How well do first-principles methods describe rutile-type CrO2?

### Thermal expansion at 300 K
| source | value | notes |
|---|---|---|
| lab | 18.8 10⁻⁶/K | tetragonal, along a, 298 K |
| DFT (r2SCAN) | 6 10⁻⁶/K | calculated |
| r²SCAN, quasi-harmonic to first order | 5.8 10⁻⁶/K | calculated |

### Curie temperature
| source | value | notes |
|---|---|---|
| lab | 386.5 K | rutile, magnetic critical-point behavior |
| DFT (r2SCAN) | 795 K | calculated |

### Net moment
| source | value | notes |
|---|---|---|
| lab | 0.677 μB | saturation moment per atom |
| hybrid DFT (HSE06) | 0.667 μB/atom | calculated |
| LAK | 0.667 μB/atom | calculated |
| PBE+U | 0.667 μB/atom | calculated |
| revPBE | 0.667 μB/atom | calculated |
| optB88-vdW | 0.667 μB/atom | calculated |
| DFT (LDA) | 0.667 μB/atom | calculated |
| PBE0 | 0.667 μB/atom | calculated |
| DFT (PBE) | 0.667 μB/atom | calculated |
| MS2 | 0.667 μB/atom | calculated |
| r²SCAN+D4 | 0.667 μB/atom | calculated |
| DFT (PBEsol) | 0.667 μB/atom | calculated |
| TPSS | 0.667 μB/atom | calculated |
| DFT (r2SCAN) | 0.667 μB/atom | calculated |
| SCAN | 0.667 μB/atom | calculated |

### Bulk modulus
| source | value | notes |
|---|---|---|
| lab | 235 GPa | powder, high-pressure X-ray diffraction |
| DFT (r2SCAN) | 255 GPa | calculated |
| r²SCAN+U | 244 GPa | calculated |
| DFT (PBE) | 233 GPa | calculated |
| DFT (PBEsol) | 258 GPa | calculated |

### Cohesive energy
| source | value | notes |
|---|---|---|
| lab | 5.16 eV per atom | - |
| DFT (PBE) | 5.36 eV/atom | calculated |
| r²SCAN+rVV10 | 5.39 eV/atom | calculated |
| DFT (r2SCAN) | 5.24 eV/atom | calculated |

### Density
| source | value | notes |
|---|---|---|
| lab | 4.89 g/cm³ | tetragonal, 298 K |
| lab | 4.8 g/cm³ | powder |
| r²SCAN+U | 4.9 g/cm³ | calculated |
| DFT (PBE) | 4.822 g/cm³ | calculated |
| r²SCAN+rVV10 | 4.97 g/cm³ | calculated |
| DFT (PBEsol) | 4.998 g/cm³ | calculated |
| DFT (r2SCAN) | 4.94 g/cm³ | calculated |
| hybrid DFT (HSE06) | 5 g/cm³ | calculated |